Computed values

Ag3In2BiO6 (C2/m) | PBEsol | bulk modulus: 114 GPa
BaPbZrSnO6 (F-43m) | WC | volume: 14.0 Å³/atom
orthorhombic HgZn2SeTe2 (Imm2, orthorhombic), (100) surface, 6.4-Å-thick slab | PET-MAD-S 1.6 (machine-learned potential) | surface energy: 0.32 J/m2
trigonal ordered K2.5Na0.5Sb (P3m1, trigonal) | MS2 | energy of mixing from Na3Sb and K3Sb in the P63/mmc structure: 23.61 meV/atom
tetragonal CuZnAl4 (I422, tetragonal), (100) surface, 9.3-Å-thick slab | PBE | density of states within about 0.2 eV of the Fermi level: 0.403 states/eV per atom
orthorhombic MnCoB4 (Pmm2, orthorhombic), (110) surface, 7.1-Å-thick slab | LDA (remark: doubtful: it includes the strain energy of another functional's geometry) | surface energy: 2.77 J/m2
monoclinic Pd7Se2 (P2_1/c, monoclinic) | SevenNet-0 (machine-learned potential) | volume: 16.3 Å³/atom; vs measured: volume 15.45 Å³/atom (diffraction)
orthorhombic GeHf2O6 (C222, orthorhombic) | PBEsol | volume: 21.7 Å³/atom
hexagonal Na2ThF6 (P-62m, hexagonal), (10-10) surface, 15.6-Å-thick slab | PET-MAD-S 1.6 (machine-learned potential) | surface energy: 0.37 J/m2
GeSiO4 (P21/c), (010) surface, 10.9 Å film | HSE06@PBE | electron affinity: 5.17 eV
MnP-type platinum monogermanide | r2SCAN+SOC | calculated band gap: 0.00 eV; vs measured: band gap 0 eV (a metal, no gap)
tetragonal Mn2CdSi (P4/mmm, tetragonal), (110) surface, 5.8-Å-thick slab | PBEsol | density of states within about 0.2 eV of the Fermi level: 0.857 states/eV per atom | spin polarisation near the Fermi level: -22.71 % | largest spin moment on one atom: 2.826 μB
trigonal GaAl2Sb3 (P3m1, trigonal), (11-20) surface, 4.3-Å-thick slab | r2SCAN+rVV10 | ionization energy: 5.24 eV
tetragonal TiTaNb2C4 (P4mm, tetragonal), (110) surface, 6.6-Å-thick slab | r2SCAN | work function: 3.45 eV
hexagonal ordered In0.5Ga0.5Se (P6_3mc, hexagonal), freestanding sheet, number of layers: 4 | PBE+D3(BJ) | cleavage energy: 0.31 J/m2
monoclinic ordered SnSe0.75S1.25 (Cm, monoclinic) | PBE+D3(BJ) (remark: doubtful) | hole mass (harmonic mean over directions): 1.095 m_e
WC-type niobium nitride | PBE | density of states within about 0.2 eV of the Fermi level: 0.114 states/eV per atom
cubic TiFeSb (F-43m, cubic), substitutional Zr impurity at the Ti site (Zr_Ti), 1 of 8 replaced | PBEsol | density of states within about 0.4 eV of the Fermi level: 0.950 states/eV per atom | spin polarisation near the Fermi level: -59.62 % | net spin moment of the cell: 7.448 μB | largest spin moment on one atom: 1.161 μB
B1 aluminum nitride | PET-OMAD-S (machine-learned potential) | volume: 8.3 Å³/atom; vs measured: AlN (P63mc): volume 10.43 Å³/atom (diffraction)
monoclinic Al3In3SbAs4P (Cm, monoclinic) | SevenNet-0 (machine-learned potential) | bulk modulus: 54 GPa
Li2ClBr (P4/mmm), (110) surface, 21.4 Å film | PBE | electron affinity: 1.51 eV
monoclinic magnesium metasilicate (MgSiO3) (C2/m, monoclinic), (100) surface, 10.4-Å-thick slab | PBE | ionization energy: 6.53 eV
rhombohedral LiAg (R-3m, rhombohedral), (10-10) surface, 5.1-Å-thick slab | PBEsol | work function: 3.65 eV
TiSnS3Se (P3m1), neutral Ti-on-Sn antisite (next to 6 S), 36-atom cell | LDA | net spin moment of the cell: 0.000 μB | largest spin moment on one atom: 0.000 μB